DFT results

| Formula | Symmetry | Theory | Result | measured |
|---|---|---|---|---|
| Li3Pt2Sb2 | P-4m2, no. 115 | DFT-r2SCAN | magnetic moment per atom 0.0 μ_B/atom | - |
| Cs3Tl5 | C2/c | DFT-r2SCAN | calculated density 6.58 g/cm^3; ΔE vs. competing phases 35 meV/atom; cohesive energy Ec 1.72 eV/atom; DOS at the Fermi level 0.32 per eV per atom | - |
| Er2Ge2O7 | C2/m, no. 12 | DFT-r2SCAN | calculated density 6.47 g/cm^3; ΔE vs. competing phases 38 meV/atom | Er2Ge2O7 (P41212): density 6.99 g/cm³ (directly measured density) |
| Ba3SnS4 | R3m, no. 160 | DFT-r2SCAN | total (electronic + ionic) dielectric constant 13 | - |
| Cs2SeCl6 | Fm-3m, no. 225 | r²SCAN+rVV10 | average volume per atom 30 Å³/atom | volume 30.00 Å³/atom (diffraction) |
| NaAuTe2 | P4/mbm, no. 127 | r²SCAN+rVV10 | lowest optical phonon frequency at Γ -29 cm⁻¹; highest Γ-point phonon frequency including LO–TO splitting 186 cm⁻¹ | - |
| Cs2PdBr4Cl2 | I4/mmm, no. 139 | DFT-HSE06 | theoretical energy gap 1.4 eV | - |
| CaPdSb | F-43m, no. 216 | DFT-r2SCAN | magnetic moment per atom 0.0 μ_B/atom | - |
| ordered Rb0.5Li0.5SnP | P-3m1, no. 164 | optB88-vdW | calculated density 4.04 g/cm^3 | - |
| Cs2Cu3InS4 | C222, no. 21 | r²SCAN+rVV10 | theoretical energy gap 1.2 eV | - |
| LiCaF3 | Pm-3m, no. 221 | DFT-PBEsol | theoretical energy gap 6.5 eV | - |
| wolframite-type NiMoO4 | P2/c | DFT-r2SCAN | magnetic moment per atom 0.0 μ_B/atom | - |